* body-centered cubic Al: HSEsol calculated band gap E_g 0.0 eV [measured: Al (Fm-3m): band gap = 0 eV (a metal, no gap)]
* Na2AuGaF6 [C2/m], +1% isotropic strain within the (100) plane: SOGGA11 calculated band gap E_g 3.6 eV
* Sr2CuO2Cl2 [I4/mmm], +3% [110] uniaxial strain: PBEsol+DMFT calculated band gap E_g 1.5 eV [measured: unstrained Sr2CuO2Cl2 (I4/mmm): optical gap = 2.0 eV (roughly, at the peak of the charge-transfer exciton, at an unstated temperature, from the optical absorption spectrum)]
* NpAl2 [Fd-3m]: HSEsol calculated band gap E_g 0.0 eV [measured: band gap = 0 eV (MgCu2 type, metallic, no gap)]
* Pd2Pt2Al [I4/mmm], +2% [100] uniaxial strain: PBEsol+DMFT calculated band gap E_g 0.0 eV
* Pb4STe3 [R-3m], R3m configuration, 12% heteroatomic pairs: r²SCAN calculated band gap E_g 0.7 eV
* LiLa2FeO6 [R-3], -3% isotropic strain within the (11-20) plane: HSEsol (remark: not the ground state) calculated band gap E_g 2.3 eV
* H3PO4 [Cm]: DFT-LDA calculated band gap E_g 5.6 eV